Q: What does DFT (PBE) give for InGa4AlN6 (Cm)?
A: The ρ is 5.725 g/cc, the avg. NN distance rNN is 1.954 Å, the unit-cell parameter a is 5.651 Å, the length of lattice vector b is 9.783 Å, the cell parameter along the c axis is 5.296 Å and the ∠(a, c) of the conventional cell is 90.06 °.

Task: estimate the DFT (r2SCAN) result for CsCl-type RuTa.
Answer: ρ 14.85 g/cc, avg. NN distance rNN 2.736 Å, unit-cell parameter a 3.159 Å and mean Ta-site bond distance (CN = 8) 2.736 Å
As measured, it has a = 3.187 Å (diffraction). As measured, RuTa (L1_0, P4/mmm) has a density of 14.83 g/cm³.

Q: What does DFT (r2SCAN) give for Ga7NSb6 (R3m)?
A: The ρ is 5.534 g/cc, the avg. NN distance rNN is 2.503 Å, the unit-cell parameter a is 4.218 Å, the cell parameter along the c axis is 72.00 Å and the mean N-site bond distance (CN = 4) is 2.335 Å.

Q: What does DFT (PBEsol) give for Sc₃Ga₂N₅ (Immm, #71)?
A: The ρ is 5.460 g/cc, the avg. NN distance rNN is 2.148 Å, the unit-cell parameter a is 3.094 Å, the length of lattice vector b is 4.442 Å, the cell parameter along the c axis is 15.24 Å and the mean Ga-site bond distance (CN = 6) is 2.155 Å.

Task: estimate the DFT (PBEsol) result for YFe₂Si₂ (I4/mmm, #139).
Answer: ρ 5.891 g/cc, avg. NN distance rNN 2.402 Å, unit-cell parameter a 3.915 Å, cell parameter along the c axis 9.445 Å and mean Fe-site bond distance (CN = 4) 2.242 Å
Measurements on YFe2Si2 (I4/mmm) find a = 3.91, c = 9.92 Å (powder).

Q: What does PBE+D3(BJ) give for AlBAs2 (P-3m1)?
A: The ρ is 4.474 g/cc, the avg. NN distance rNN is 2.171 Å, the unit-cell parameter a is 3.405 Å and the mean As-site bond distance (CN = 3) is 2.257 Å.

Task: estimate the DFT (PBE) result for ScGa₃Al₂N₆ (P3m1, #156).
Answer: ρ 4.578 g/cc, avg. NN distance rNN 1.949 Å, unit-cell parameter a 3.232 Å, cell parameter along the c axis 15.72 Å and mean Sc-site bond distance (CN = 4) 2.055 Å

Q: What does DFT (r2SCAN) give for Hf₂Sb₂TeSe (P2₁/m, #11) (under an applied pressure of 3 GPa)?
A: The ρ is 9.037 g/cc, the avg. NN distance rNN is 2.808 Å and the mean Hf-site bond distance (CN = 9) is 3.015 Å.

Q: What does DFT (PBE) give for ilmenite-type MnGeO₃?
A: The ρ is 5.412 g/cc, the avg. NN distance rNN is 1.941 Å, the unit-cell parameter a is 5.070 Å, the cell parameter along the c axis is 14.52 Å and the mean Ge-site bond distance (CN = 6) is 1.938 Å.
In experiments on it, a = 5.015 Å (ilmenite, high-pressure phase). In experiments on MnGeO3 (orthopyroxene (enstatite type), Pbca), the density is 4.777 g/cm³ (X-ray lattice constants).

Task: estimate the DFT (PBEsol) result for Mn₂PCl (P3m1, #156) (collinear AFM, moments changing sign from one (11-20) plane to the next).
Answer: ρ 5.062 g/cc and avg. NN distance rNN 2.240 Å

Task: estimate the DFT (PBE) result for LiHNb2O6 (R3).
Answer: ρ 4.833 g/cc, avg. NN distance rNN 1.749 Å, unit-cell parameter a 4.897 Å, cell parameter along the c axis 14.38 Å and mean H-site bond distance (CN = 6) 2.189 Å

Q: What does DFT (PBEsol) give for Li₂YBiS₄ (C2/m, #12)?
A: The ρ is 4.517 g/cc, the avg. NN distance rNN is 2.703 Å, the unit-cell parameter a is 12.46 Å, the length of lattice vector b is 3.890 Å, the cell parameter along the c axis is 6.787 Å and the ∠(a, c) of the conventional cell is 100.4 °.